Computed values

optPBE-vdW gives InGa3S4Te2 in Cm a formation energy of -0.63 eV atom⁻¹.

PET-OMat-S (machine-learned potential) gives Co3PdNi8 in C2/m, No. 12 an arithmetic mean of the Voigt and Reuss shear moduli of 91.65 GPa, a Young's modulus (Voigt–Reuss–Hill average) of 236.8 GPa, a highest zone-center phonon frequency of the computed cell of 291.0 cm⁻¹, an E_mix (ref. CoNi2 and PdNi2, both I4/mmm) of 23.35 meV/atom, a Poisson's ratio νH in the Hill approximation of 0.292 and a longitudinal acoustic velocity (polycrystalline average) of 5.793 km s⁻¹.

As measured, unstrained Al2O3 (phase not stated) has an electronic permittivity of 3.05 and a refractive index of 1.8 (at 589 nm). r2SCAN+D4 gives theta-Al2O3 in C2/m (+1% biaxial strain in the (001) plane) a one-third of the trace of the high-frequency dielectric tensor of 2.978 and a mean long-wavelength refractive index of 1.726.

r2SCAN meta-GGA predicts that ordered Cd0.6Hg0.4Te in Imm2, No. 44 has a harmonic mean of the directional hole effective masses of 0.116 m₀.

HSE06 hybrid DFT predicts that chalcopyrite ZnSnN2 in I-42d, No. 122 (pressurized to 5 GPa) has a theoretical band gap of 1.33 eV.

CHGNet 0.3.0 (machine-learned potential) predicts that BaV2O6 in C2/m, No. 12 has a volume per atom of 19.0 Å^3/atom.

WC gives 1T-PtTe2 (shear strain of +1.5% between the [1-100] and [11-20] directions) a near-Fermi-level density of states (DOS, window half-width ≈ 0.2 eV) of 0.421 states/eV per atom and a mean Fermi speed of 5.140 10⁵ m/s.

evGW0@r2SCAN gives K2MgZrS4 in P2/m, No. 10 a theoretical band gap of 2.96 eV.

MACE-MPA-0 (machine-learned potential) predicts that RuCu8 in I4/mmm, No. 139 has a volume per atom of 12.3 Å^3/atom.

PET-OMat-S (machine-learned potential) gives MnAgZnIn in P4mm (-1.5% uniaxial strain along [110]) (remark: doubtful: it relaxed to a cell whose proportions differ from the given one's by over 8%) a ΔE vs. the undeformed cell of 0.831 meV/atom and an axial stress under uniaxial loading (tensile positive) of -1.081 GPa.

Stillinger-Weber (force field) predicts that Hg3SSeTe in Cm, No. 8 has an arithmetic mean of the Voigt and Reuss shear moduli of 17.90 GPa, a Young's modulus (Voigt–Reuss–Hill average) of 48.18 GPa, a Poisson's ratio νH in the Hill approximation of 0.346, a longitudinal acoustic velocity (polycrystalline average) of 3.065 km s⁻¹, a transverse acoustic velocity vT in polycrystalline form of 1.487 km s⁻¹ and a ΘD (elastic) of 162.4 K.

HSE06 hybrid DFT gives Ti4PdAg3 in P4/mmm, No. 123 (at the lattice parameters of Sc4PdAg3) a theoretical band gap of 0.00 eV.

optB88-vdW predicts that Hf4TaW3Si4 in I-42m (-2.25% biaxial strain in the (001) plane, other dimensions held) (remark: doubtful) has a near-Fermi-level density of states (DOS, window half-width ≈ 0.4 eV) of 0.433 states/eV per atom.

r2SCAN meta-GGA predicts that ordered Sn0.5Ge0.5 in P-6m2, No. 187 (uniaxial [0001] strain of -3%, laterally clamped) has a theoretical band gap of 0.00 eV.

revTPSS gives PbMgSnTe3 in Imm2 a volume per atom of 30.9 Å^3/atom.

r2SCAN meta-GGA gives SnPbGe3Si3 in Pm, No. 6 (+0.8% biaxial strain parallel to (001)) a theoretical band gap of 0.00 eV.

DFT (PBEsol) predicts that CoIn2Cu in P4/mmm, No. 123 (remark: not the ground state) has a volume per atom of 15.4 Å^3/atom.

Experiment gives AgTaO3 (R3c) a volume of 12.10 Å³/atom (diffraction). r2SCAN meta-GGA predicts that AgTaO3 in Pm-3m, No. 221 has a volume per atom of 12.4 Å^3/atom.

DFT (PBEsol) gives Rb2AuCuSe2 in C2/m, No. 12 ([001] axis strained uniaxially by -1%) a frequency of the lowest Γ-point optical mode (negative values denote imaginary frequencies) of 25.06 cm⁻¹, a one-third of the trace of the high-frequency dielectric tensor of 5.200 and a mean long-wavelength refractive index of 2.280.

DFT (PBEsol) predicts that CaLaAsTe in R3m, No. 160 (at the lattice parameters of CaLaAsSe) (remark: without LO-TO splitting) has a highest optical phonon frequency at Γ of 232 cm⁻¹.

PET-OMat-S (machine-learned potential) predicts that Y2Al2Se in R-3m, No. 166 (remark: without LO-TO splitting) has a highest optical phonon frequency at Γ of 437 cm⁻¹.

When HfB2 (P6/mmm) is measured, the resistivity is 10 μΩ cm. DFT (PBEsol) predicts that AlB2-type HfB2 in P6/mmm, No. 191 (remark: doubtful: two programs disagree under PBEsol) has a phonon contribution to the c-axis resistivity at room temperature of 5.502 μΩ·cm.

r2SCAN meta-GGA predicts that HfTaW4 in Cmmm, No. 65 has a near-Fermi-level density of states (DOS, window half-width ≈ 0.2 eV) of 0.610 states/eV per atom, a ħω_p (directional average) of 5.683 eV and an orientation-averaged ρλ product of 9.973 10⁻¹⁶ Ω m².

DFT (PBEsol) predicts that ZnIn2Se4 in P-42m has a me* of 0.11 m₀.